DFT results

* Cs2PtH3F3 (No. 42): GGA-PBEsol bulk modulus 17 GPa
* Mg4TeSe3 (P-43m): PBEsol+D3 mean electron effective mass 0.21 electron masses
* CaMg2Bi2 (No. 164), (0001) biaxial strain, ε = +1%: PBE+D3(BJ) volume 29.9 Å³ per atom [measured: unstrained CaMg2Bi2 (P-3m1): volume = 29.57 Å³/atom (173 K, diffraction)]
* WMoO6, ultrathin sheet: GGA-PBE (remark: doubtful) ionization potential 8.04 eV
* TiYTa2O8 (No. 5): HSE03 net magnetic moment 0.08 μB per atom
* Mn2PdAu (No. 225): DFT-LDA (remark: not the ground state) computed band gap 0.00 eV
* In6P5As (No. 21): HSE06@PBE computed band gap 0.86 eV
* Pb4MnAs3O13 (R3m): PBE+U formation energy -1.63 eV per atom
* MgCd3Te4 (No. 156), [11-20] axis strained uniaxially by +2%: HSE06@PBE computed smallest direct gap 1.557 eV
* PtRhCo2 (No. 166): GGA-PBEsol density of states within about 0.2 eV of the Fermi level 1.248 states/eV per atom, mean Fermi velocity 3.278 10⁵ m/s, spin polarisation near the Fermi level -52.32 %, largest spin moment on one atom 1.965 μB
* Zn2HfSnO6 (No. 146): GGA-PBEsol lattice constant a 5.273 Å, lattice constant c 14.18 Å, density 7.646 g/cm³, mean distance to the nearest neighbour 2.000 Å
* Ga4TeSe2S (No. 160), -2.25% axial strain along [11-20] at fixed cross-section: PBE+D3(BJ) energy relative to the unstrained cell 4.023 meV/atom, uniaxial stress, positive in tension -2.187 GPa
* CuZnCr4O8 (I-4m2), +2.4% biaxial strain in the (100) plane: MACE-MPA-0 (machine-learned potential) volume 11.0 Å³ per atom
* cinnabar-type HgTe, at 0.5 GPa: MACE-MPA-0 (machine-learned potential) volume 32.6 Å³ per atom [measured: HgTe (F-43m) at ambient pressure: volume = 33.50 Å³/atom (diffraction)]
* Hf3ZrO8 (No. 215): GW (G₀W₀@PBE) computed band gap 5.68 eV
* Mg4GeSiO8 (No. 156): r²SCAN density 3.630 g/cm³, mean distance to the nearest neighbour 1.802 Å, lattice constant a 5.955 Å, lattice constant c 4.856 Å, mean distance from the Ge site to its 4 nearest neighbours 1.769 Å
* MoReS4, ultrathin sheet, ε_biax = -1.6% in plane: GGA-PBE mean distance to the nearest neighbour 2.392 Å, height between the outermost atoms 3.333 Å, shortest distance from S to its first shell of neighbours 2.378 Å, longest distance from S to its first shell of neighbours 2.454 Å
* Rb3TaO8 (No. 121), +2.4% axial strain along [100] at fixed cross-section: DFT-LDA energy relative to the unstrained cell 2.043 meV/atom, uniaxial stress, positive in tension 2.183 GPa
* MnFeNi6 (No. 225): MEAM (force field) shear modulus (Hill average) 75.19 GPa, Young's modulus (Hill average) 197.8 GPa, elastic constant C11 243.1 GPa, elastic constant C12 145.9 GPa, elastic constant C44 100.7 GPa, Poisson's ratio (Hill average) 0.315
* Pb2ZrNbO6 (No. 123), at 20 GPa: GGA-PBEsol lattice constant a 3.968 Å, lattice constant c 7.944 Å, density 9.219 g/cm³, mean distance to the nearest neighbour 2.135 Å, shortest distance from Nb to its first shell of neighbours 1.945 Å, longest distance from Nb to its first shell of neighbours 1.984 Å
* CoAu2Cu (C2/m), +2.25% shear strain between [100] and [010]: GGA-PBEsol density of states within about 0.2 eV of the Fermi level 1.009 states/eV per atom, mean Fermi velocity 2.639 10⁵ m/s, spin polarisation near the Fermi level -72.32 %, largest spin moment on one atom 1.725 μB, energy relative to the unstrained cell 1.079 meV/atom, shear stress 1.030 GPa
* GeSi7C8 (No. 156): r2SCAN+rVV10 volume 10.5 Å³ per atom
* HgZnSe2 (No. 156), (0001) biaxial strain, ε = +1.6%: Stillinger-Weber (force field) energy relative to the unstrained cell 4.504 meV/atom, mean in-plane stress, positive in tension 1.751 GPa
* Ga2AlSbAs2 (No. 156): GGA-PBEsol lowest optical phonon at the zone centre (negative if imaginary) 44.92 cm⁻¹
* HfWNb2O8 (No. 35): GGA-PBEsol formation energy -2.60 eV per atom
* TaAs (No. 109): MACE-MPA-0 (machine-learned potential) formation energy -0.49 eV per atom
* HfTaV2Si4 (No. 47): GGA-PBEsol density 8.217 g/cm³, mean distance to the nearest neighbour 2.531 Å, lattice constant a 3.458 Å, lattice constant b 4.452 Å, lattice constant c 7.531 Å, mean distance from the V site to its 12 nearest neighbours 2.762 Å
* Ag2CO3 (P63/mmc), on the lattice of Na2CO3: r²SCAN mean distance to the nearest neighbour 1.675 Å, mean distance from the Ag site to its 6 nearest neighbours 2.462 Å
* HfZr2N3 (P-3m1): SevenNet-0 (machine-learned potential) volume 12.1 Å³ per atom
* MgSiN2 (No. 160): GGA-PBE lowest optical phonon at the zone centre (negative if imaginary) 203.7 cm⁻¹
* CsCl-type AgLi (Pm-3m): SevenNet-0 (machine-learned potential) formation energy -0.22 eV per atom
* dhcp Pd, (0001) biaxial strain, ε = +2%: GFN1-xTB (tight binding) volume 16.0 Å³ per atom [measured: unstrained Pd (Fm-3m): volume = 14.75 Å³/atom (diffraction)]